{"formula": "Cs5AgCl4", "sg": "I4/mmm", "case": "+1.6% uniaxial strain along [001]", "xc": "PBEsol", "volume [Å³ per atom]": 43}
{"formula": "BaSrCu4O4", "sg": "I-4m2", "xc": "LDA", "volume [Å³ per atom]": 15}
{"formula": "ordered TaAs1.5P0.5", "sg": "P1", "xc": "PBEsol", "volume [Å³ per atom]": 17}
{"formula": "Ca2SnSiAs4", "sg": "I-4", "xc": "PBEsol", "volume [Å³ per atom]": 26}
{"formula": "Ba2LaBiO6", "sg": "C2/m", "xc": "PET-OMAD-S+D3(BJ) (machine-learned potential)", "volume [Å³ per atom]": 17}
{"formula": "Cs2MgPbSe3S", "sg": "Cm", "xc": "SevenNet-l3i5 (machine-learned potential)", "volume [Å³ per atom]": 36}
{"formula": "Ta2Ti3Ir", "sg": "R-3m", "xc": "HISS", "volume [Å³ per atom]": 17}
{"formula": "Cu2ZrBi2", "sg": "P-3m1", "xc": "PET-OMAD-S (machine-learned potential)", "volume [Å³ per atom]": 23}
{"formula": "Mg2CdZnSe4", "sg": "P-4m2", "case": "+2% biaxial strain in the (110) plane", "xc": "PBEsol", "volume [Å³ per atom]": 26}
{"formula": "KCu3Se2", "sg": "P-3m1", "xc": "LDA", "volume [Å³ per atom]": 23}
{"formula": "LiSrP", "sg": "P-6m2", "xc": "PBEsol", "volume [Å³ per atom]": 22}
{"formula": "Cu2CdSiS2Te2", "sg": "C2", "xc": "PBEsol", "volume [Å³ per atom]": 23}
{"formula": "TaNb2AlB8", "sg": "P6/mmm", "xc": "PET-OMAD-S (machine-learned potential)", "volume [Å³ per atom]": 9}
{"formula": "LiHS", "sg": "Ama2", "lab value": "volume = 15.90 Å³/atom (diffraction)", "xc": "optPBE-vdW", "volume [Å³ per atom]": 16}
{"formula": "WSeTe", "sg": "C2/m", "case": "-2% biaxial strain in the (100) plane", "xc": "HSE06+D3(BJ)", "volume [Å³ per atom]": 21}
{"formula": "YTi2TaO8", "sg": "I-4m2", "xc": "r²SCAN", "volume [Å³ per atom]": 12}
{"formula": "CaLiSb", "sg": "I4/mmm", "xc": "OFR2", "volume [Å³ per atom]": 26}
{"formula": "Ba2ScO3F", "sg": "P4/nmm", "xc": "r²SCAN", "volume [Å³ per atom]": 17}
{"formula": "Y2SiGeO7", "sg": "P2_1/m", "xc": "r²SCAN", "volume [Å³ per atom]": 13}
{"formula": "Al2Si2O7", "sg": "C2/m", "xc": "PBEsol", "volume [Å³ per atom]": 10}
{"formula": "NiAs-type PtSn", "lab value": "volume = 19.78 Å³/atom (diffraction)", "xc": "PBEsol", "volume [Å³ per atom]": 20}
{"formula": "ordered LuTa0.5Nb0.5O4", "sg": "I-4", "xc": "AM05", "volume [Å³ per atom]": 12}
{"formula": "NaO3", "sg": "P2_1", "case": "-1% uniaxial strain along [001]", "lab value": "unstrained NaO3 (Imm2): volume = 13.33 Å³/atom (diffraction)", "xc": "HSE06", "remark": "doubtful: it relaxed to a cell whose proportions differ from the given one's by over 8%", "volume [Å³ per atom]": 13}
{"formula": "Rb2Zn2OSe2", "sg": "C2/m", "xc": "PBEsol", "volume [Å³ per atom]": 23}
{"formula": "Mo2IrRh", "sg": "P4/mmm", "xc": "r²SCAN", "volume [Å³ per atom]": 15}
{"formula": "Rb2K3AgO2Te", "sg": "Pmm2", "xc": "MACE-MPA-0 (machine-learned potential)", "volume [Å³ per atom]": 32}
{"formula": "ordered Hf0.5Zr0.5TaSi", "sg": "I4mm", "xc": "r²SCAN+SOC", "volume [Å³ per atom]": 18}
{"formula": "FePbF6", "sg": "R-3", "xc": "PET-OMat-S (machine-learned potential)", "volume [Å³ per atom]": 17}
{"formula": "Ga7NSb6", "sg": "R3m", "xc": "PBEsol", "volume [Å³ per atom]": 26}
{"formula": "K2TiWN4", "sg": "I-4", "xc": "r²SCAN-L", "volume [Å³ per atom]": 17}
{"formula": "K6OTe2", "sg": "Fm-3m", "xc": "LDA", "volume [Å³ per atom]": 30}
{"formula": "NiCu3Mg2", "sg": "P-3m1", "xc": "PBEsol", "volume [Å³ per atom]": 14}